DFT results

Calculations on a neutral Al vacancy in Li2GaAlO4 (C2/m) (32-atom cell, from the pure elements) with PBE (remark: doubtful: it includes the strain energy of another functional's geometry) yield a defect formation energy of 11.30 eV.
Calculations on a neutral missing Cu atom ($\mathrm{V_{Cu}}$) in nickel copper silicide NiCuSi (F-43m) (pure-element reservoirs, 24-atom supercell) with vdW-DF (remark: doubtful: it includes the strain energy of another functional's geometry) yield a defect formation energy of -2.19 eV.
With PBE, we obtain for a neutral missing Nb atom ($\mathrm{V_{Nb}}$) (site 1 of 4) in As1 Nb6 P5 (C2) (pure-element reservoirs, 36-atom supercell) (remark: doubtful) a defect formation energy of 4.47 eV.
With SCAN, we obtain for chalcopyrite-type zinc germanium diphosphide (remark: doubtful: it includes the strain energy of another functional's geometry) an energy of formation of -0.26 eV/atom. Experimentally, ZnGeP2 (I-42d) has a formation enthalpy of -96.7 kJ/mol, or -0.251 eV/atom.
With LDA, we obtain for the (100) facet of Ni-Zn-Al compound NiZnAl$_4$ (I422) (6.0 Å thick layer) (remark: doubtful: it includes the strain energy of another functional's geometry) a surface energy of 1.28 J/m2.
With PBEsol, we obtain for the (11-20) facet of gallium aluminum phosphide Ga$_2$AlP$_3$ (P3m1) (5.8 Å thick layer) (remark: doubtful: it includes the strain energy of another functional's geometry) a surface energy of 0.97 J/m2.
Calculations on a (010)-oriented B5 N2 P3 surface (Imm2) (14.8 Å thick layer) with PBE yield a work function of 5.17 eV.
Calculations on Mo1 Nb1 S2 Se2 (Pm) with PBE+D3(BJ) yield an energy of formation of -0.94 eV/atom.
Calculations on a neutral missing C atom ($\mathrm{V_{C}}$) in C2 Ge1 Zn1 Zr4 (P-6m2) (pure-element reservoirs, 32-atom supercell) with PBE yield a defect formation energy of 2.87 eV.
Calculations on InGaN2 (Pmn21) with RPBE yield a calculated smallest direct gap of 0.624 eV. In experiments on In0.5Ga0.5N (alloy, wurtzite, P63mc), the band gap is 1.75 eV (film, 295 K, optical absorption).
Calculations on Ge1 Hf1 N8 Si1 Sn3 (Pm) with PET-OMat-S (machine-learned potential) (remark: doubtful: the cell and its end members may not have kept one structure) yield an energy of mixing from Sn3GeSi2N8 and Sn3GeHf2N8 in the Pm structure of -6.311 meV/atom.
With LDA, we obtain for a sheet of Bi2 Ge1 S2 Te2 (R3m) (2-layer slab) (remark: doubtful) a work function of 5.49 eV.
With PBEsol, we obtain for a (100)-oriented As2 Ga1 In2 Sb1 surface (Imm2) (8.6 Å thick layer) an electron affinity of 3.92 eV.
Calculations on the (10-10) surface of wurtzite AlN (P63mc) (10.8 Å film) with r2SCAN yield an ionization energy of 5.80 eV. As measured, AlN (P63mc) has an ionisation energy of 9.5 eV (air-exposed epitaxial film, unchanged after sputter and anneal, synchrotron ARUPS).
Calculations on rock-salt columbium carbide (Fm-3m) with PBEsol yield an energy of formation of -0.64 eV/atom. Measurements on NbC (Fm-3m) find a formation enthalpy of -33 kcal/mol (NaCl type, 298 K).
With PBE, we obtain for a (001)-oriented ε-iron monosilicide surface (P2$_1$3) (8.9 Å thick layer) (remark: doubtful) a mean distance to the nearest neighbour of 2.304 Å, a distance between the film's outermost nuclei of 7.440 Å and a shortest distance between two atoms of 2.279 Å.